Computed values

r2SCAN+D4 run on hexagonal Mo3S6I2 (space group P-62m, no. 189) finished: computed bandgap = 1.4 eV
PBE (216 sites) run on 3C-SiC:NV⁻ with one back Sn at an applied strain of (+0.5, +0.5, 0)% finished: D_ZFS = 913.1 MHz, Fermi contact hyperfine coupling a of ¹³C at C1 = 71.5 MHz, anisotropic component b of the hyperfine interaction with ¹³C at C1 = 22.2 MHz
the study of doping limits (r2SCAN, against HSE06's band edges) run on hexagonal AlBa3N3 (space group P63/m, no. 176) finished: p-type doping limit above the VBM = 0.32 eV, CBM energy minus n-type Fermi-level pinning energy = -1.06 eV
DFT (r2SCAN) run on tetragonal LuNaF4 (space group P4/mmm, no. 123) finished: average volume per atom = 13 A^3/atom
PBEsol run on SiO2: α-quartz with 2 B and 3 O added, in charge state −2, structure c95ce1 finished: total energy change from the initial state = -0.70 eV
DFT (r2SCAN) run on monoclinic Al2MgLa2S7 (space group P21, no. 4) finished: crystallographic density Dx = 3.29 g cm⁻³, crystal binding energy relative to isolated atoms = 4.96 eV per atom
DFT (r2SCAN) run on AcPt2Ge2 (space group I4/mmm), (100) surface finished: surface formation energy = 1.1 J/m²
RPBE adsorption energies and vibrations in a desorption rate by detailed balance run on +2%-strained Pt/Ir(111) at 110 °C finished: T_des = 307 K
r2SCAN+rVV10 run on CoAsS (space group Pmn21) finished: E_form = -0.5 eV per atom
DFT-PBE run on tetragonal Ni2Th (space group I4/mmm, no. 139) finished: average volume per atom = 18 A^3/atom; vs observed: Ni2Th (P6/mmm): volume = 17.34 Å³/atom (diffraction)
r2SCAN+rVV10 run on cubic PbNiHf (100) surface (space group F-43m, no. 216), no spin finished: surface formation energy = 2.1 J/m²
r2SCAN+rVV10 run on orthorhombic CrLaSe3 (space group Pnma, no. 62) finished: average volume per atom = 22 A^3/atom